[HSE06@PBE] ordered Mg0.5Zn0.5SiN2 in Pc, #7: theoretical energy band gap = 5.00 eV
[r²SCAN] h-TiAl2(100) surface, 11.8 Å film: theoretical energy band gap = 0.00 eV
[GGA-PBE] MgSn(100) surface in Pmmn, #59, 10.6 Å film: theoretical energy band gap = 0.00 eV
[GGA-PBEsol] ZrSnTe in P4/nmm, (100) surface, 4.1 Å film: theoretical energy band gap = 0.00 eV
[LDA] ZnCl2 in R-3m: theoretical energy band gap = 3.88 eV
[GGA-PBEsol] ruthenium diboride (RuB2) in Pmmn, #59, (100) surface, 4.3 Å film: theoretical energy band gap = 0.00 eV; vs measured: bulk RuB2 (Pmmn): band gap 0 eV (a metal, no gap)
[GGA-PBE] MgZn2S3(010) surface in Cm, #8, 17.2 Å film: theoretical energy band gap = 2.71 eV
[HSE06@PBE] ordered AlTe0.5Se0.5 in R3m, #160, ultrathin sheet, 3 layers: theoretical energy band gap = 1.72 eV